DFT results

* sodium nickel oxide Na<sub>3</sub>Ni<sub>4</sub>O<sub>8</sub> (C2/m, #12): r2SCAN+U calculated minimum direct energy gap 0.80 eV
* ordered AuBr<sub>0.25</sub>Cl<sub>0.75</sub> (Pmm2, #25): HSE06 calculated minimum direct energy gap 2.85 eV
* NaBH<sub>4</sub> (R3m, #160): HSE06 calculated minimum direct energy gap 7.89 eV
* monoclinic WK2Br6 (P21/c, no. 14): r2SCAN+U calculated minimum direct energy gap 1.58 eV
* silver copper sulfide AgCuS (Cmcm, #63): HSE06 calculated minimum direct energy gap 1.11 eV; vs expt.: AgCuS (room-temperature orthorhombic (beta), Cmc21): band gap 0.9 eV (optical diffuse reflectance)
* VSiO<sub>3</sub> (R-3, #148): HSE06 calculated minimum direct energy gap 4.77 eV
* orthorhombic BeLi3RbO3 (Cmmm, no. 65): HSE06 calculated minimum direct energy gap 6.38 eV
* Ga<sub>3</sub>ZnAsTe<sub>4</sub> (P1, #1): HSE06 calculated minimum direct energy gap 1.77 eV
* beta-PtBr<sub>2</sub> (R-3, #148): r2SCAN+rVV10 calculated minimum direct energy gap 1.72 eV
* potassium nickel selenide K<sub>2</sub>Ni<sub>3</sub>Se<sub>4</sub> (Fddd, #70): HSE06 calculated minimum direct energy gap 1.85 eV
* bismuth gold selenide BiAuSe<sub>2</sub> (P-3m1, #164): HSE06 calculated minimum direct energy gap 0.75 eV
* LiGaH4 (C2221): HSE06 calculated minimum direct energy gap 6.61 eV